First-principles data

- PtNi3(10-10) surface (R-3m, rhombohedral), 4.5 Å thick: BEEF-vdW magnetic moment 0.65 μB per atom
- Ir4Ni (I4/m): DFT (r2SCAN) lattice constant a 5.999 Å, lattice constant c 3.789 Å, density 20.16 g/cm³, mean distance to the nearest neighbour 2.665 Å, mean distance from Ni to its 12 nearest neighbours 2.677 Å
- BeP2(001) surface (P21/c, monoclinic), 10.3 Å thick: HSE12s computed smallest direct gap 0.834 eV
- Pd8SbSe2 (C2/m): DFT (r2SCAN) lattice constant a 14.93 Å, lattice constant b 4.070 Å, lattice constant c 6.250 Å, density 10.47 g/cm³, mean distance to the nearest neighbour 2.583 Å, β of the conventional cell 109.1 °
- GaSeF (Pnnm), sheet, 1 layer: MS-B86bl computed smallest direct gap 3.429 eV
- ordered TaSe1.5S1.5 (Pm, monoclinic): r²SCAN+rVV10 (remark: doubtful: it includes the strain energy of another functional's geometry) energy of mixing from TaSe3 and TaS3 in the P21/m structure 10.87 meV/atom
- Sr2CuP2O8(001) surface (C2/m, monoclinic), 6.3 Å thick: optB88-vdW (remark: not the ground state) electron affinity 4.99 eV
- Sr8AuAs5 (I-4), neutral As interstitial, 28-atom cell, from the pure elements: r²SCAN+rVV10 (remark: doubtful: it includes the strain energy of another functional's geometry) formation energy -0.13 eV
- ScTiRh (P4/nmm, tetragonal), Ir replacing Rh, substitution level 1/8: DFT-PBEsol density of states within about 0.4 eV of the Fermi level 0.995 states/eV per atom
- Rb4AuBr2Cl (P2/m, monoclinic): DFT-PBEsol (remark: doubtful) electron effective mass 0.61 electron masses
- As2SSe2 (C2/m, monoclinic), Te replacing Se (3-fold site), substitution level 1/12: evGW0@PBEsol computed widest gap near the Fermi level 0.895 eV, computed gap between filled and empty levels 0.895 eV; vs expt.: undoped As2SSe2 (amorphous): optical gap 1.62 eV (298 K, glass; edge at 15% transmission, 0.178 cm thick (absorption about 8 cm-1), optical transmission)
- D03 Fe3Si: r²SCAN+rVV10 density of states within about 0.4 eV of the Fermi level 0.724 states/eV per atom, spin polarisation near the Fermi level -40.33 %, largest spin moment on one atom 2.650 μB; vs expt.: ordered moment 2.4 μB (for Fe)
- GaAl2B2N5 (Imm2), (010) surface, 14.3 Å film: DFT-PBEsol electron affinity 2.18 eV
- NbTe5 (Cmcm, orthorhombic), Ta replacing Nb, substitution level 1/6: r²SCAN+D3(BJ) (remark: doubtful: the cells may differ in a second way, such as a distortion that only some of them made, so their differences needn't come from the stated change) density of states within about 0.4 eV of the Fermi level 0.395 states/eV per atom
- KAg3ZrSe4 (P-43m, cubic): DFT (r2SCAN) volume 30.3 Å³ per atom
- ScZr4Ni5Sn5 (R3m, rhombohedral), neutral Zr-on-Sn antisite defect (site 3 of 5), 45-atom simulation cell: DFT (r2SCAN) mean outward shift of the defect site's first shell of neighbours -0.100 Å, largest shift of a host atom 0.106 Å
- Cu2Ti3O8 (C2/m, monoclinic), neutral interstitial Li atom, 26-atom simulation cell: r²SCAN+D3(BJ) (remark: not the ground state) net spin moment of the cell 3 μB, largest spin moment on one atom 0.548 μB
- NaTlCdTe2 (C2/m, monoclinic): DFT (r2SCAN) lattice constant a 18.20 Å, lattice constant b 4.808 Å, lattice constant c 8.878 Å
- RbK3Cu2As2 (Pm, monoclinic), neutral Rb monovacancy, 32-atom simulation cell: DFT (r2SCAN) mean outward shift of the defect site's first shell of neighbours -0.088 Å, largest shift of a host atom 0.644 Å
- InGa2AlP4 (I-4, tetragonal), neutral Al monovacancy, 40-atom simulation cell: DFT-PBEsol (remark: doubtful: the moment doesn't fit the electron count, so bands are partly filled on this k-mesh) net spin moment of the cell 0.524 μB, largest spin moment on one atom 0.047 μB
- Ba8Rh3Ag (R-3m), neutral Ag-on-Rh antisite, 24-atom cell, from the pure elements: rev-vdW-DF2 (remark: doubtful: it includes the strain energy of another functional's geometry) formation energy -0.20 eV
- In5AsSb4 (C2/m), neutral In-on-Sb antisite (site 1 of 2), 30-atom cell: HISS density of states within about 0.4 eV of the Fermi level 0.416 states/eV per atom
- LiAc2FeO6 (Fm-3m, cubic), neutral O monovacancy, 40-atom simulation cell: hybrid DFT (HSE06) (remark: not the ground state) computed widest gap near the Fermi level 0.892 eV, computed gap between filled and empty levels 0.000 eV, net spin moment of the cell 12 μB, largest spin moment on one atom 3.276 μB
- MgSc2Co (P4/mmm, tetragonal), Zr replacing Sc, substitution level 1/16: PET-OMat-S (machine-learned potential) substitution energy 0.36 eV
- Mn2CoAl (F-43m), Sb substituting for Al, 25% Sb: PBEsol+SOC (remark: doubtful: the moment doesn't fit the electron count, so bands are partly filled on this k-mesh) net spin moment of the cell 28.65 μB, largest spin moment on one atom 3.143 μB, largest orbital moment on one atom, in size 0.064 μB
- W3P (I-42m), Se substituting for P, 12.5% Se: TM density of states within about 0.4 eV of the Fermi level 0.614 states/eV per atom
- ordered Cd0.8Zn0.2Te (Cm, monoclinic): N12 electron effective mass 0.06 electron masses
- NbRu6Al5(001) surface (Immm, orthorhombic), 6.4 Å thick: hybrid DFT (HSE06) (remark: doubtful: it includes the strain energy of another functional's geometry) surface energy 2.46 J/m²
- SrCa2Zn2 (Cmmm): r²SCAN+SOC (remark: doubtful: it includes the strain energy of another functional's geometry) formation energy -0.19 eV per atom
- MgTe(100) surface (P42/mnm, tetragonal), 3.9 Å thick: HSEsol (remark: doubtful: it includes the strain energy of another functional's geometry) surface energy 0.27 J/m²
- ScSb (P63/mmc, hexagonal): hybrid DFT (HSE06) computed band gap 0.00 eV
- SrCaLa2Ag2Te6 (Pm): PET-OMat-S+D3(BJ) (machine-learned potential) formation energy -1.25 eV per atom